Relaxed structures from a DFT study of interstitial W in Nb2O5 (C2/c)

They can include metastable forms and reference structures, such as a clean host or a free molecule. Learned potentials proposed many of the starting structures, and made any amorphous part.

A periodic cell (Nb20O50W, charge +3, net moment 1 μB), relaxed in DD-RSH-CAM with forces of up to 0.22 eV/Å left:
71
Lattice="6.3972 -7.3394 0.0298 -7.8231 -2.4465 5.3619 -4.9713 -7.3394 -5.4214" pbc="T T T"
Nb -0.718 -13.426 -4.06
O -5.354 -6.752 -4.072
Nb -3.558 -6.15 -4.078
Nb -3.618 -11.033 -4.05
O -1.75 -14.989 -3.361
O -1.754 -10.137 -3.372
O 2.245 -11.983 -2.791
O -4.233 -9.538 -2.807
O -0.732 -7.556 -2.723
O -0.767 -12.487 -2.59
O -7.172 -10.033 -2.583
O -3.247 -11.906 -2.038
O 3.08 -9.396 -2.035
O -3.246 -7.036 -1.982
Nb -7.88 -8.442 -1.566
O 0.271 -5.547 -1.553
Nb -4.253 -13.428 -1.374
O -6.049 -12.813 -1.378
Nb -1.488 -10.967 -1.356
Nb 2.099 -10.939 -1.355
O 0.329 -10.36 -1.41
O -6.093 -7.918 -1.38
Nb -4.298 -8.587 -1.313
Nb -1.662 -6.127 -1.256
Nb 2.301 -6.094 -1.222
O -2.451 -14.305 -0.718
O -8.821 -11.855 -0.715
O -2.467 -9.453 -0.672
O 3.9 -7.002 -0.72
O -2.479 -4.554 -0.647
O -4.93 -14.942 -0.138
O -4.957 -10.017 -0.115
O 1.419 -7.585 -0.109
O -4.923 -5.118 -0.148
O 1.469 -2.691 -0.078
O -7.89 -14.39 0.106
O -1.412 -11.929 0.116
O -1.516 -2.145 0.116
O -7.891 -9.32 0.193
O -1.461 -7.071 0.191
O -4.014 -12.532 0.648
O -10.366 -10.131 0.614
O -3.93 -7.638 0.667
O 2.386 -5.22 0.66
O -3.982 -2.752 0.656
Nb -8.652 -11.201 1.193
Nb -8.556 -6.065 1.214
O -6.807 -11.615 1.272
Nb -4.987 -11.069 1.339
O -0.409 -9.221 1.337
O -6.62 -6.805 1.323
Nb -4.812 -6.037 1.343
O -0.413 -4.29 1.3
Nb -2.195 -3.607 1.317
Nb -2.215 -8.616 1.357
Nb 1.356 -8.585 1.35
W -7.59 -8.383 1.858
O -3.237 -10.109 2.024
O -9.528 -7.772 1.95
O -3.139 -5.196 2.035
O -5.812 -9.319 2.439
O 0.734 -7.09 2.586
O -5.645 -4.647 2.578
O -2.21 -7.604 2.826
O -8.631 -5.201 2.817
O -4.659 -7.003 3.411
O -4.68 -2.118 3.361
Nb -2.848 -11.071 3.953
O -1.099 -10.37 4.011
Nb -2.839 -6.108 4.014
Nb -5.698 -3.619 4.029

A periodic cell (Nb20O50W, charge +2), relaxed in DD-RSH-CAM with forces of up to 0.13 eV/Å left:
71
Lattice="6.3972 -7.3394 0.0298 -7.8231 -2.4465 5.3619 -4.9713 -7.3394 -5.4214" pbc="T T T"
O 1.056 -14.081 -4.069
Nb -0.752 -13.471 -4.083
Nb -3.589 -11.058 -4.069
Nb -3.555 -6.154 -4.086
O -1.737 -15 -3.377
O -1.736 -10.127 -3.387
O 2.253 -11.973 -2.808
O -4.218 -9.544 -2.841
O -0.643 -7.595 -2.684
O -0.764 -12.488 -2.625
O -7.168 -10.042 -2.591
O -3.236 -11.903 -2.057
O 3.113 -9.407 -2.041
O -3.263 -7.043 -2.024
Nb -7.89 -8.5 -1.453
Nb -4.237 -13.422 -1.367
O -6.028 -12.821 -1.4
Nb -1.466 -10.991 -1.369
Nb 2.119 -10.927 -1.372
O 0.339 -10.359 -1.414
O -6.079 -7.941 -1.411
O 0.239 -5.442 -1.372
Nb -4.299 -8.597 -1.348
Nb -1.685 -6.091 -1.315
Nb 2.166 -6.011 -1.32
O -2.425 -14.331 -0.726
O -8.795 -11.849 -0.722
O -2.45 -9.469 -0.694
O 3.934 -6.997 -0.729
O -2.495 -4.53 -0.662
O -4.938 -10.065 -0.178
O -4.927 -5.124 -0.175
O -4.909 -14.945 -0.149
O 1.44 -7.569 -0.136
O 1.499 -2.695 -0.097
O -7.869 -14.4 0.067
O -1.404 -11.952 0.102
O -1.496 -7.087 0.116
O -1.505 -2.139 0.101
O -7.789 -9.297 0.264
O -3.974 -12.555 0.642
O -10.326 -10.12 0.626
O -3.951 -7.645 0.634
O -3.973 -2.74 0.644
O 2.429 -5.213 0.674
O -6.793 -11.669 1.23
Nb -8.627 -11.197 1.187
Nb -4.991 -11.057 1.31
O -0.37 -9.19 1.337
Nb -2.175 -8.623 1.315
Nb 1.414 -8.545 1.332
O -6.632 -6.809 1.327
Nb -8.558 -6.053 1.276
Nb -4.798 -6.049 1.307
O -0.395 -4.286 1.296
Nb -2.177 -3.595 1.305
O -3.188 -10.115 1.982
O -9.509 -7.765 1.978
O -3.14 -5.188 1.987
W -7.495 -8.393 2.07
O -5.729 -9.455 2.374
O 0.761 -7.082 2.589
O -5.638 -4.634 2.557
O -2.208 -7.593 2.778
O -8.599 -5.165 2.804
O -4.661 -6.978 3.382
O -4.65 -2.121 3.394
Nb -2.893 -10.959 3.99
O -1.085 -10.363 4.019
Nb -2.832 -6.123 4
Nb -5.701 -3.636 4.018

A periodic cell (Nb20O50W, charge +1, net moment 1 μB), relaxed in DD-RSH-CAM with forces of up to 0.12 eV/Å left:
71
Lattice="6.3972 -7.3394 0.0298 -7.8231 -2.4465 5.3619 -4.9713 -7.3394 -5.4214" pbc="T T T"
O 1.051 -14.086 -4.068
Nb -0.752 -13.474 -4.097
Nb -3.576 -11.041 -4.065
Nb -3.554 -6.154 -4.08
O -1.738 -14.996 -3.383
O -1.729 -10.13 -3.403
O 2.246 -11.966 -2.82
O -4.206 -9.536 -2.84
O -0.76 -12.491 -2.631
O -7.175 -10.032 -2.605
O -0.739 -7.636 -2.611
O -3.236 -11.904 -2.053
O 3.111 -9.41 -2.035
O -3.284 -7.023 -2.013
Nb -7.873 -8.5 -1.458
Nb -4.236 -13.421 -1.358
O -6.031 -12.82 -1.395
Nb -1.457 -10.992 -1.377
Nb 2.135 -10.944 -1.363
O 0.348 -10.364 -1.413
O -6.071 -7.939 -1.405
Nb -4.274 -8.573 -1.35
Nb -1.61 -6.094 -1.332
Nb 2.149 -5.998 -1.31
O 0.267 -5.407 -1.31
O -2.432 -14.328 -0.727
O -8.818 -11.866 -0.721
O -2.447 -9.47 -0.701
O 3.938 -7 -0.725
O -2.487 -4.529 -0.672
O -4.92 -14.949 -0.151
O -4.936 -10.057 -0.173
O -4.931 -5.12 -0.177
O 1.443 -7.572 -0.136
O 1.487 -2.691 -0.101
O -7.871 -14.401 0.059
O -1.395 -11.957 0.093
O -1.469 -7.1 0.121
O -1.499 -2.145 0.099
O -7.831 -9.363 0.205
O -3.982 -12.553 0.644
O -10.335 -10.122 0.627
O -3.936 -7.656 0.631
O -3.974 -2.739 0.646
O 2.433 -5.205 0.68
O -6.794 -11.652 1.249
Nb -8.611 -11.159 1.207
Nb -4.977 -11.041 1.317
O -0.364 -9.197 1.338
Nb -2.17 -8.599 1.307
Nb 1.412 -8.549 1.336
O -6.607 -6.788 1.328
Nb -8.543 -6.082 1.266
Nb -4.834 -6.067 1.308
O -0.389 -4.279 1.316
Nb -2.178 -3.616 1.294
O -3.193 -10.104 1.981
O -9.527 -7.786 1.952
O -3.134 -5.189 1.989
W -7.539 -8.426 2.055
O -5.755 -9.458 2.39
O 0.76 -7.077 2.59
O -5.624 -4.616 2.551
O -2.199 -7.591 2.782
O -8.614 -5.165 2.791
O -4.652 -6.977 3.375
O -4.658 -2.112 3.384
Nb -2.89 -10.968 3.983
O -1.084 -10.368 4.018
Nb -2.845 -6.107 3.996
Nb -5.689 -3.63 4.017

A periodic cell (Nb20O50W), relaxed in DD-RSH-CAM with forces of up to 0.20 eV/Å left:
71
Lattice="6.3972 -7.3394 0.0298 -7.8231 -2.4465 5.3619 -4.9713 -7.3394 -5.4214" pbc="T T T"
Nb -3.517 -11.026 -4.057
O -5.344 -6.789 -4.06
Nb -0.754 -13.486 -4.042
Nb -3.602 -6.094 -3.981
O -1.731 -15.014 -3.392
O -1.767 -10.115 -3.37
O 2.133 -11.896 -2.82
O -4.221 -9.544 -2.823
O -7.15 -10.051 -2.659
O -0.754 -12.508 -2.554
O -0.778 -7.577 -2.594
O -3.203 -11.895 -2.051
O 3.153 -9.428 -1.966
O -3.268 -7.024 -2.034
Nb -4.102 -13.479 -1.394
O -5.958 -12.715 -1.39
Nb -1.469 -10.997 -1.357
Nb -7.808 -8.585 -1.428
O -6.027 -7.961 -1.364
Nb -1.462 -6.099 -1.362
O 0.346 -10.363 -1.326
Nb -4.232 -8.584 -1.332
Nb 2.154 -6.08 -1.328
O 0.337 -5.489 -1.327
Nb 2.138 -10.885 -1.241
O -8.853 -11.914 -0.773
O -2.4 -14.37 -0.742
O -2.436 -9.463 -0.685
O 3.974 -6.986 -0.656
O -2.459 -4.561 -0.71
O -4.968 -15.006 -0.313
O -4.906 -10.108 -0.142
O 1.489 -7.616 -0.109
O -4.923 -5.159 -0.132
O 1.48 -2.715 -0.109
O -1.536 -11.984 0.117
O -7.87 -9.531 0.063
O -1.497 -7.079 0.107
O -1.482 -2.189 0.087
O -7.775 -14.372 0.244
W -5.94 -13.419 0.593
O -10.362 -10.121 0.588
O -3.968 -2.792 0.635
O -3.971 -12.73 0.694
O -3.951 -7.678 0.685
O 2.466 -5.215 0.703
O -6.923 -11.731 1.252
Nb -8.705 -10.98 1.284
O -0.372 -9.199 1.336
O -6.727 -6.766 1.327
Nb -8.523 -6.174 1.332
Nb -4.929 -6.138 1.346
O -0.352 -4.311 1.338
Nb -2.133 -3.712 1.291
Nb -5.001 -11.043 1.385
Nb -2.178 -8.594 1.355
Nb 1.416 -8.569 1.376
O -3.141 -10.112 2.023
O -9.577 -7.665 1.96
O -3.138 -5.219 1.994
O 0.751 -7.072 2.502
O -5.708 -9.543 2.587
O -5.63 -4.64 2.554
O -2.16 -7.583 2.825
O -8.579 -5.161 2.776
O -4.663 -2.129 3.332
O -4.657 -7.029 3.39
Nb -2.863 -10.954 4.022
O -1.069 -10.383 4.033
Nb -2.833 -6.046 4.004
Nb -5.658 -3.634 4.02

A periodic cell (Nb20O50W, charge +2, net moment 2 μB), relaxed in DD-RSH-CAM with forces of up to 0.15 eV/Å left:
71
Lattice="6.3972 -7.3394 0.0298 -7.8231 -2.4465 5.3619 -4.9713 -7.3394 -5.4214" pbc="T T T"
O 1.07 -14.052 -4.064
Nb -0.747 -13.453 -4.078
Nb -3.593 -11.025 -4.06
Nb -3.543 -6.129 -4.074
O -1.739 -14.981 -3.389
O -1.734 -10.106 -3.385
O 2.294 -11.954 -2.806
O -4.213 -9.519 -2.83
O -0.762 -12.467 -2.614
O -7.177 -10.027 -2.594
O -0.709 -7.602 -2.615
O -3.238 -11.884 -2.045
O 3.119 -9.407 -2.024
O -3.25 -7.004 -2.022
Nb -7.883 -8.488 -1.46
Nb -4.237 -13.416 -1.384
O -6.035 -12.815 -1.392
Nb -1.461 -10.952 -1.389
O 0.344 -10.353 -1.409
O -6.071 -7.919 -1.416
Nb 2.134 -10.928 -1.349
Nb -4.287 -8.553 -1.346
Nb -1.637 -6.089 -1.275
Nb 2.149 -5.978 -1.277
O 0.217 -5.419 -1.35
O -2.431 -14.311 -0.735
O -8.823 -11.851 -0.712
O -2.443 -9.441 -0.695
O 3.941 -6.98 -0.697
O -2.494 -4.527 -0.651
O -4.932 -10.048 -0.17
O -4.942 -5.115 -0.161
O -4.899 -14.92 -0.139
O 1.434 -7.567 -0.141
O 1.482 -2.668 -0.09
O -7.883 -14.384 0.068
O -1.42 -11.915 0.112
O -1.505 -2.142 0.108
O -7.788 -9.356 0.194
O -1.493 -7.056 0.174
O -10.317 -10.095 0.631
O -3.964 -7.644 0.642
O -3.979 -2.734 0.643
O -3.955 -12.543 0.651
O 2.424 -5.185 0.695
Nb -8.622 -11.156 1.186
Nb -8.589 -5.985 1.244
O -6.8 -11.651 1.255
Nb -4.995 -11.029 1.317
O -0.378 -9.182 1.341
Nb -2.185 -8.613 1.331
Nb 1.408 -8.544 1.331
O -6.695 -6.758 1.317
Nb -4.86 -6.059 1.324
O -0.399 -4.276 1.318
Nb -2.186 -3.612 1.314
O -9.411 -7.735 1.935
O -3.202 -10.105 1.991
O -3.166 -5.184 1.992
W -7.437 -8.494 2.069
O -5.731 -9.493 2.407
O 0.75 -7.062 2.57
O -5.653 -4.608 2.557
O -2.216 -7.593 2.798
O -8.613 -5.134 2.775
O -4.67 -6.966 3.372
O -4.662 -2.098 3.383
Nb -2.913 -10.937 4.019
O -1.099 -10.354 4.025
Nb -2.846 -6.103 3.999
Nb -5.708 -3.615 4.018

A periodic cell (Nb20O50W, charge +3, net moment 3 μB), relaxed in DD-RSH-CAM with forces of up to 0.16 eV/Å left:
71
Lattice="6.3972 -7.3394 0.0298 -7.8231 -2.4465 5.3619 -4.9713 -7.3394 -5.4214" pbc="T T T"
Nb -0.725 -13.454 -4.059
O -5.332 -6.738 -4.082
Nb -3.549 -6.136 -4.08
Nb -3.617 -11.017 -4.041
O -1.743 -14.996 -3.375
O -1.754 -10.128 -3.379
O 2.291 -11.974 -2.798
O -4.235 -9.527 -2.812
O -0.768 -12.478 -2.602
O -7.18 -10.036 -2.598
O -0.742 -7.608 -2.648
O -3.245 -11.897 -2.041
O 3.105 -9.411 -2.023
O -3.238 -7.018 -1.999
Nb -7.887 -8.46 -1.511
Nb -4.247 -13.426 -1.394
O -6.049 -12.816 -1.382
Nb -1.472 -10.944 -1.392
O 0.337 -10.367 -1.409
O -6.085 -7.92 -1.39
O 0.298 -5.523 -1.442
Nb 2.124 -10.944 -1.347
Nb -4.295 -8.566 -1.322
Nb -1.641 -6.131 -1.261
Nb 2.211 -6.014 -1.197
O -2.446 -14.309 -0.735
O -8.847 -11.881 -0.719
O -2.46 -9.447 -0.689
O 3.903 -6.991 -0.687
O -2.475 -4.558 -0.657
O -4.938 -5.126 -0.159
O -4.913 -14.928 -0.139
O -4.952 -10.029 -0.126
O 1.427 -7.598 -0.114
O 1.459 -2.688 -0.079
O -7.897 -14.402 0.083
O -1.431 -11.914 0.112
O -7.86 -9.403 0.144
O -1.517 -2.158 0.109
O -1.483 -7.061 0.197
O -10.35 -10.116 0.627
O -3.983 -2.763 0.644
O -3.975 -12.534 0.652
O -3.962 -7.648 0.658
O 2.399 -5.222 0.671
Nb -8.641 -11.174 1.172
Nb -8.598 -5.97 1.222
O -6.806 -11.64 1.266
Nb -5.003 -11.04 1.344
O -0.405 -9.211 1.343
Nb 1.378 -8.588 1.346
O -6.705 -6.773 1.305
Nb -4.873 -6.063 1.326
O -0.408 -4.293 1.318
Nb -2.202 -3.636 1.326
Nb -2.208 -8.623 1.353
W -7.507 -8.52 1.939
O -9.418 -7.733 1.912
O -3.234 -10.105 2.016
O -3.175 -5.207 2.015
O -5.781 -9.447 2.467
O 0.737 -7.082 2.57
O -5.665 -4.637 2.566
O -2.227 -7.607 2.819
O -8.628 -5.147 2.777
O -4.696 -7.012 3.39
O -4.682 -2.116 3.367
Nb -2.905 -10.978 4.017
O -1.112 -10.372 4.026
Nb -2.839 -6.11 4.008
Nb -5.712 -3.623 4.018

A periodic cell (Nb20O50W, charge +6), relaxed in HSE06 with forces of up to 0.29 eV/Å left:
71
Lattice="6.3972 -7.3394 0.0298 -7.8231 -2.4465 5.3619 -4.9713 -7.3394 -5.4214" pbc="T T T"
Nb -0.688 -13.634 -4.206
O -5.292 -6.781 -4.059
Nb -3.506 -11.144 -4.015
Nb -3.473 -6.145 -4.025
O -1.66 -15.046 -3.402
O -1.666 -10.165 -3.349
O -4.173 -9.537 -2.798
O 2.225 -11.998 -2.726
O -7.014 -10.092 -2.562
O -0.608 -12.596 -2.467
O -0.735 -7.666 -2.468
O -3.131 -11.858 -2.015
O 3.222 -9.445 -1.993
O -3.223 -7.017 -1.965
Nb -1.468 -10.683 -1.472
Nb -7.907 -8.791 -1.419
Nb -4.15 -13.396 -1.321
O -5.905 -12.731 -1.284
Nb 2.267 -10.912 -1.308
O 0.369 -10.397 -1.302
Nb -4.202 -8.57 -1.345
O -6.044 -7.777 -1.337
Nb -1.465 -6.14 -1.272
O 0.339 -5.455 -1.332
Nb 2.046 -6.182 -1.235
Nb -6.57 -5.961 -0.828
O -8.784 -11.894 -0.674
O -8.462 -6.96 -0.715
O -2.422 -9.346 -0.591
O 4.008 -6.986 -0.616
O -2.46 -4.559 -0.628
O -4.715 -14.91 -0.09
O -4.892 -9.997 -0.103
O 1.454 -7.661 -0.111
O -4.965 -5.283 -0.112
O 1.495 -2.745 -0.062
O -1.329 -11.992 0.003
O -7.783 -14.376 0.197
O -7.78 -9.513 0.194
O -1.47 -7.054 0.249
O -1.431 -2.174 0.151
O -3.8 -12.549 0.734
O -10.293 -10.123 0.7
O 2.49 -5.268 0.716
O -3.94 -2.805 0.719
O -3.989 -7.594 0.835
O -6.61 -6.63 1.226
Nb -8.477 -10.994 1.349
Nb -2.068 -3.648 1.273
O -6.689 -11.664 1.363
Nb -4.925 -10.986 1.388
Nb 1.458 -8.631 1.416
Nb -8.634 -6.142 1.428
O -0.326 -4.389 1.358
O -0.327 -9.235 1.451
Nb -2.08 -8.562 1.482
W -4.784 -6.197 1.698
O -3.196 -5.231 2.009
O -3.106 -10.098 2.083
O -9.498 -7.675 2.063
O -5.621 -9.521 2.592
O -5.621 -4.613 2.601
O 0.86 -7.079 2.651
O -2.152 -7.55 2.948
O -8.456 -5.153 2.879
O -4.709 -6.977 3.377
O -4.625 -2.124 3.43
Nb -2.765 -10.956 4.027
O -1.021 -10.297 4.128
Nb -2.708 -6.036 4.176
Nb -5.675 -3.736 4.168

A periodic cell (Nb20O50W, charge +5, atomic moments summing to 1 μB), relaxed in r2SCAN with forces of up to 0.23 eV/Å left:
71
Lattice="6.3972 -7.3394 0.0298 -7.8231 -2.4465 5.3619 -4.9713 -7.3394 -5.4214" pbc="T T T"
Nb -0.717 -13.623 -4.185
Nb -3.562 -11.171 -4.03
O -5.334 -6.896 -4.032
Nb -3.526 -6.172 -4.044
O -1.72 -15.075 -3.392
O -1.716 -10.187 -3.379
O -4.24 -9.53 -2.91
O 2.161 -11.986 -2.797
O -7.006 -10.109 -2.508
O -0.627 -12.576 -2.428
O -0.741 -7.681 -2.421
O -3.178 -11.856 -2.024
O 3.202 -9.404 -1.998
O -3.266 -6.992 -1.963
Nb -1.481 -10.706 -1.457
Nb -4.213 -13.411 -1.351
Nb -7.984 -8.815 -1.423
Nb -4.242 -8.591 -1.39
O -6.095 -7.806 -1.37
O 0.316 -5.342 -1.375
O -5.958 -12.667 -1.319
Nb 2.225 -10.902 -1.328
O 0.353 -10.281 -1.305
Nb -1.465 -6.142 -1.273
Nb 2.05 -6.095 -1.319
Nb -6.585 -6.021 -0.77
O -2.163 -14.296 -0.72
O -8.828 -11.861 -0.685
O -2.474 -4.544 -0.659
O -2.469 -9.329 -0.614
O 3.968 -6.955 -0.637
O -4.807 -14.952 -0.169
O -4.963 -10.036 -0.197
O 1.41 -7.643 -0.211
O -4.966 -5.201 -0.137
O 1.412 -2.79 -0.147
O -1.37 -11.966 0.064
O -1.437 -2.171 0.203
O -7.785 -14.37 0.284
O -7.787 -9.492 0.253
O -1.463 -7.052 0.297
O -3.867 -12.587 0.709
O -10.337 -10.169 0.691
O 2.453 -5.297 0.704
O -3.952 -2.821 0.714
O -4.011 -7.623 0.818
O -6.718 -6.729 1.229
Nb -8.503 -11.021 1.347
Nb 1.415 -8.608 1.348
O -0.366 -4.506 1.345
Nb -2.125 -3.729 1.322
O -6.728 -11.777 1.36
Nb -4.968 -11.003 1.355
O -0.358 -9.351 1.4
Nb -8.663 -6.159 1.437
Nb -2.093 -8.589 1.487
W -4.836 -6.208 1.625
O -3.148 -10.139 2.042
O -9.552 -7.726 2.041
O -3.167 -5.257 2.058
O -5.685 -9.486 2.483
O -5.678 -4.65 2.508
O 0.767 -7.078 2.553
O -8.457 -5.168 2.928
O -2.111 -7.602 3.012
O -4.632 -6.962 3.431
O -4.706 -2.134 3.406
Nb -2.803 -10.963 4.059
O -1.049 -10.205 4.113
Nb -5.745 -3.762 4.125
Nb -2.773 -6.056 4.177

A periodic cell (Nb20O50W, charge +6), relaxed in DD-RSH-CAM with forces of up to 0.32 eV/Å left:
71
Lattice="6.3972 -7.3394 0.0298 -7.8231 -2.4465 5.3619 -4.9713 -7.3394 -5.4214" pbc="T T T"
Nb -0.686 -13.625 -4.208
O -5.288 -6.744 -4.071
Nb -3.499 -11.139 -4.006
Nb -3.467 -6.135 -4.021
O -1.655 -15.037 -3.406
O -1.661 -10.16 -3.329
O -4.164 -9.546 -2.771
O 2.235 -12.005 -2.713
O -7.032 -10.081 -2.59
O -0.606 -12.616 -2.467
O -0.749 -7.649 -2.496
O -3.13 -11.866 -2.022
O 3.218 -9.458 -2
O -3.222 -7.029 -1.971
Nb -1.465 -10.702 -1.469
Nb -7.91 -8.794 -1.429
Nb -4.151 -13.397 -1.315
O -5.91 -12.762 -1.287
Nb 2.264 -10.919 -1.311
O 0.366 -10.421 -1.307
Nb -4.19 -8.578 -1.335
O -6.037 -7.789 -1.332
Nb -1.476 -6.144 -1.284
O 0.336 -5.495 -1.321
Nb 2.047 -6.184 -1.221
Nb -6.57 -5.975 -0.831
O -8.782 -11.907 -0.668
O -8.446 -6.979 -0.709
O -2.415 -9.363 -0.59
O 4.012 -6.999 -0.601
O -2.471 -4.568 -0.623
O -4.698 -14.897 -0.071
O -4.875 -9.979 -0.075
O 1.47 -7.649 -0.086
O -4.977 -5.29 -0.113
O -1.339 -12.012 -0.014
O 1.52 -2.733 -0.032
O -1.45 -2.188 0.128
O -7.803 -14.385 0.168
O -7.791 -9.536 0.163
O -1.492 -7.064 0.222
O -3.798 -12.536 0.73
O -10.291 -10.108 0.695
O 2.491 -5.259 0.712
O -3.946 -2.796 0.708
O -3.991 -7.579 0.839
O -6.612 -6.604 1.224
Nb -8.48 -10.989 1.342
Nb -2.071 -3.642 1.258
O -6.687 -11.624 1.363
Nb -4.924 -10.971 1.404
Nb 1.471 -8.624 1.425
Nb -8.643 -6.128 1.422
O -0.323 -4.35 1.355
O -0.323 -9.189 1.461
Nb -2.08 -8.553 1.476
W -4.786 -6.194 1.699
O -3.21 -5.221 2.004
O -3.1 -10.086 2.094
O -9.5 -7.658 2.068
O -5.604 -9.533 2.622
O -5.613 -4.624 2.628
O 0.88 -7.084 2.678
O -2.166 -7.535 2.924
O -8.473 -5.146 2.862
O -4.721 -6.985 3.36
O -4.619 -2.135 3.423
Nb -2.772 -10.96 4.022
O -7.421 -3.001 4.103
Nb -2.716 -6.041 4.164
Nb -5.667 -3.739 4.176

A periodic cell (Nb20O50W, charge +3, atomic moments summing to 0.9 μB), relaxed in r2SCAN with forces of up to 0.17 eV/Å left:
71
Lattice="6.3972 -7.3394 0.0298 -7.8231 -2.4465 5.3619 -4.9713 -7.3394 -5.4214" pbc="T T T"
Nb -0.691 -13.484 -4.095
Nb -3.596 -11.096 -4.078
O -5.336 -6.932 -4.131
Nb -3.565 -6.184 -4.112
O -1.758 -15.059 -3.4
O -1.75 -10.182 -3.436
O 2.155 -11.984 -2.911
O -4.282 -9.515 -2.929
O -0.649 -12.578 -2.525
O -0.748 -7.728 -2.46
O -7.134 -10.067 -2.433
O -3.265 -11.883 -2.048
O 3.178 -9.451 -2
O -3.239 -6.973 -2.048
Nb -1.477 -5.895 -1.489
Nb -4.289 -13.42 -1.38
O -6.073 -12.654 -1.361
Nb -1.438 -11.076 -1.44
Nb 2.241 -11.063 -1.358
O 0.499 -10.234 -1.429
Nb -4.295 -8.501 -1.424
O 0.346 -5.407 -1.35
Nb -7.833 -8.509 -1.299
O -6.069 -7.77 -1.349
Nb 2.168 -6.075 -1.343
W -0.507 -8.691 -0.825
O -2.478 -14.3 -0.72
O -8.87 -11.851 -0.743
O -2.422 -9.329 -0.724
O 3.869 -7.032 -0.655
O -2.399 -4.476 -0.643
O 1.279 -7.836 -0.274
O -4.995 -14.97 -0.239
O -4.911 -10.042 -0.208
O -4.968 -5.186 -0.237
O 1.401 -2.749 -0.202
O -1.435 -7.092 0.046
O -7.875 -14.383 0.155
O -1.427 -11.889 0.228
O -7.839 -9.468 0.252
O -1.45 -2.159 0.272
O -10.37 -10.171 0.615
O -3.976 -12.597 0.676
O -3.97 -7.678 0.713
O 2.395 -5.321 0.694
O -3.963 -2.838 0.746
Nb -8.573 -11.168 1.13
O -0.433 -9.218 1.116
O -6.789 -11.801 1.29
Nb -5.006 -11.05 1.31
O -6.791 -6.879 1.298
Nb -8.542 -6.059 1.275
Nb -5.046 -6.102 1.343
O -0.394 -4.455 1.368
Nb -2.365 -8.556 1.451
Nb 1.549 -8.602 1.502
Nb -2.168 -3.694 1.454
O -9.555 -7.717 1.949
O -3.191 -10.156 2.027
O -3.184 -5.27 2.022
O -5.709 -9.55 2.504
O 0.654 -7.065 2.497
O -5.725 -4.596 2.467
O -8.553 -5.214 2.898
O -2.099 -7.631 2.978
O -4.678 -7 3.356
O -4.721 -2.09 3.385
O -1.138 -10.223 3.976
Nb -2.846 -6.067 4.022
Nb -5.805 -3.634 4.037
Nb -2.907 -11.042 4.09

A periodic cell (Nb20O50W, charge +1, atomic moments summing to 0.9 μB), relaxed in r2SCAN with forces of up to 0.24 eV/Å left:
71
Lattice="6.3972 -7.3394 0.0298 -7.8231 -2.4465 5.3619 -4.9713 -7.3394 -5.4214" pbc="T T T"
Nb -3.516 -11.016 -4.08
Nb -0.734 -13.498 -4.012
O -5.324 -6.869 -4.018
Nb -3.532 -6.228 -3.957
O -1.736 -15.042 -3.378
O -1.74 -10.125 -3.37
O 2.095 -11.811 -2.962
O -4.249 -9.475 -2.923
O -0.705 -12.504 -2.475
O -7.083 -10.07 -2.533
O -0.709 -7.588 -2.458
O -3.198 -11.822 -2.041
O 3.153 -9.409 -1.963
O -3.237 -6.959 -2.007
Nb -4.083 -13.429 -1.418
O -5.963 -12.635 -1.401
Nb -7.787 -8.559 -1.379
O -6.018 -7.81 -1.354
Nb -1.41 -10.961 -1.325
O 0.38 -10.22 -1.309
Nb -4.24 -8.559 -1.348
Nb -1.396 -6.055 -1.305
Nb 2.162 -6.051 -1.326
O 0.364 -5.313 -1.3
Nb 2.158 -10.916 -1.232
O -8.846 -11.839 -0.754
O -2.384 -14.315 -0.719
O -2.427 -9.406 -0.69
O -2.449 -4.514 -0.697
O 3.969 -6.941 -0.643
O -4.964 -5.2 -0.253
O -4.961 -15.02 -0.241
O -4.964 -10.108 -0.243
O 1.441 -7.612 -0.172
O 1.449 -2.722 -0.21
O -1.486 -11.945 0.217
O -7.825 -9.487 0.194
O -1.427 -7.039 0.228
O -1.428 -2.155 0.197
O -7.749 -14.342 0.278
W -5.947 -13.382 0.555
O -10.391 -10.174 0.641
O -3.963 -12.703 0.715
O -3.94 -7.719 0.697
O 2.489 -5.228 0.721
O -3.946 -2.818 0.676
O -6.887 -11.809 1.335
Nb -8.643 -10.962 1.347
O -6.736 -6.907 1.32
Nb -4.957 -6.175 1.307
Nb -2.093 -3.71 1.344
Nb -4.969 -10.978 1.369
O -0.352 -9.349 1.357
Nb -2.122 -8.593 1.384
Nb 1.421 -8.587 1.363
Nb -8.503 -6.165 1.365
O -0.326 -4.432 1.367
O -3.148 -10.143 2.019
O -9.577 -7.693 1.988
O -3.16 -5.246 1.972
O -5.693 -4.607 2.432
O -5.737 -9.481 2.507
O 0.687 -7.071 2.471
O -2.113 -7.608 2.922
O -8.518 -5.17 2.888
O -4.661 -6.962 3.37
O -4.644 -2.085 3.378
Nb -2.862 -6.006 3.979
Nb -5.679 -3.635 3.967
Nb -2.841 -10.944 4.053
O -1.065 -10.234 4.059
